Calculated properties

crystal & symmetry & system & method & remark & total magnetic moment per atom [μ_B/atom] & measured \\
\hline
cubic perovskite strontium ferrate(IV) & - & +4.5% uniaxial deformation along [001] & DFT-PBEsol & - & 0.69 & unstrained SrFeO3 (Pm-3m): saturation moment per atom = 0.7 μB (in a saturating field, 4 K, pulsed-field magnetization along [111]) \\
WPtNi & P4/nmm & - & optB88-vdW+SOC & - & 0.17 & - \\
BaSrCo₃O₅ & Amm2 & - & DFT-PBEsol & - & 0.41 & - \\
MnCuGa & P6₃/mmc & +2.4% biaxial strain in (11-20), no Poisson relaxation & DFT-r2SCAN & - & 1.24 & - \\
CrC2 & P6/mmm & on the lattice of CrB2 & HISS & - & 1.09 & - \\
FeCo₃S₄ & I-42m & - & PBEsol+SOC & - & 0.00 & - \\
MnAl₂S₂Se₂ & P1 & - & DFT-r2SCAN & - & 0.71 & - \\
NbNiCo₄ & F-43m & cell parameters taken from NbIrCo₄ & SOGGA & - & 0.72 & - \\
CoNiGa₂ & P4/mmm & - & OFR2 & - & 0.25 & - \\
Zr3V3SiAs2 & P-62m & on the lattice of Zr3Ti3SiAs2 & MS-PBEl & - & 0.47 & - \\
Sc₂Co₂MnFeGe₄ & C222 & - & DFT-HSE06 & not the ground state & 1.02 & - \\
MnZn3Se4 & P-43m & - & v2-sregTM & - & 0.62 & - \\
V₄Se₅S₃ & Cm & - & HSE06+D3(BJ) & doubtful: the cell isn't fully relaxed & 0.36 & - \\
Zr₂VAl₃ & R-3m & +2.4% uniaxial deformation along [0001] & r2SCAN+SOC & - & 0.22 & - \\
TiAg₂ & I4/mmm & - & AM05 & - & 0.15 & - \\
YCrF₆ & R-3 & - & TM & - & 0.38 & - \\
Co₂PdPt₅ & I4/mmm & +2.4% strain along [001], no Poisson relaxation & r2SCAN+rVV10 & - & 0.77 & - \\
Sb₂CrO₂Te₃ & I4/mmm & cell parameters taken from Sb₂CrO₂Se₃ & HISS & - & 0.40 & - \\
VZn₂ & P6/mmm & cell parameters taken from VCu₂ & DFT-PBEsol & - & 0.38 & - \\
TiCo₄Cu₃ & I4/mmm & cell parameters taken from TiCo₄Al₃ & DFT-PBEsol & - & 0.38 & - \\
NiCr2SnO6 & R3 & - & TASK & - & 0.40 & - \\
V₃Fe₅ & R32 & - & DFT-PBEsol & doubtful & 0.66 & - \\
LiFeF6 & P312 & - & BLYP & - & 0.38 & - \\
Cu₂AlGa₃O₈ & R-3m & - & DFT-r2SCAN & - & 0.14 & - \\